Formula  Symmetry  Case  Functional  Remark  top zone-centre optical mode [cm^-1]  experiment
TiOSe  F4̄3m  in the unit cell of ZrOSe  DFT-PBEsol  without LO-TO splitting  213  -
zinc-blende gallium arsenide  F4̄3m  +3% strain applied along the [110] axis  DFT-PBE  without LO-TO splitting  255  unstrained GaAs (F-43m): highest zone-centre phonon = 268.2 cm⁻¹ (far-infrared ellipsometry)
NiAs-type NiTe  P63/mmc  -  MACE-MPA-0 (machine-learned potential)  without LO-TO splitting  195  -
HgMgS₂  R3m  (0001) in-plane biaxial strain of -1.5%  PET-MAD-S 1.6 (machine-learned potential)  without LO-TO splitting  339  -
TaNaSe₃  R3c  -  DFT-PBEsol  without LO-TO splitting  277  -
GeSb2S4  I-4m2  -  DFT (LDA)  without LO-TO splitting  225  -
zinc-blende indium arsenide  -  +2.25% shear, axes [001] and [110]  GFN1-xTB (tight binding)  without LO-TO splitting  229  unstrained InAs (zincblende, F-43m): highest zone-centre phonon = 217.4 cm⁻¹ (300 K, polarized micro-Raman)
GaScN₂  R3̄m  (0001) in-plane biaxial strain of +0.5%  DFT-PBE  without LO-TO splitting  613  -
Al₂GaN₃  I4̄m2  -  PET-MAD-S 1.6 (machine-learned potential)  without LO-TO splitting  783  -
cubic BaTiO3  Pm-3m  at 4 GPa  DFT (r2SCAN)  without LO-TO splitting  483  BaTiO3 (P4mm) at ambient pressure: highest zone-centre phonon = 519 cm⁻¹ (polycrystal, Raman)
CdZnS2  P3m1  +4.5% biaxial strain in the (0001) plane, other dimensions held  DFT-PBE  without LO-TO splitting  294  -
PbSrSn2O6  P4mm  -  SevenNet-0 (machine-learned potential)  without LO-TO splitting  678  -
AlGaN₂  Pmc2₁  -3% strain applied along the [010] axis  DFT-PBEsol  without LO-TO splitting  727  -
silica (SiO₂)  Fd3̄m  -2.4% strain applied along the [111] axis  DFT (LDA)  without LO-TO splitting  1214  unstrained SiO2 (P42/mnm): highest zone-centre phonon = 966.2 cm⁻¹ (Raman)
Zn2SSe  P3m1  +0.5% biaxial strain in the (0001) plane  DFT (r2SCAN)  without LO-TO splitting  300  -
PbWS4  I41/a  -  DFT-PBEsol  without LO-TO splitting  468  -
CdHgS2  P3m1  +0.75% biaxial strain in the (0001) plane  Stillinger-Weber (force field)  without LO-TO splitting  367  -
AgHf  P4/nmm  -  DFT (r2SCAN)  without LO-TO splitting  165  -
Sc5GaN6  C2/m  -  PET-MAD-S 1.6+D3(BJ) (machine-learned potential)  without LO-TO splitting  692  -
GaInSe₂  -  2D sheet, isotropic in-plane strain of -0.75%  DFT-PBEsol  without LO-TO splitting  276  -
orthorhombic silicon diselenide  -  (100) in-plane biaxial strain of +3%  DFT (LDA)  doubtful: it relaxed to a cell whose proportions differ from the given one's by over 8%; without LO-TO splitting  494  unstrained SiSe2 (bulk chain structure of edge-sharing tetrahedra, Ibam): highest zone-centre phonon = 515 cm⁻¹ (Raman)
Sc₂Ca₂CAs₂  P6̄m2  +1.2% strain applied along the [0001] axis  DFT-PBE  without LO-TO splitting  363  -
W3Nb2  I4/mmm  -  DFT-PBEsol  without LO-TO splitting  257  -
Hf₃CN₂  P2/m  -  PET-OMAD-S (machine-learned potential)  without LO-TO splitting  641  -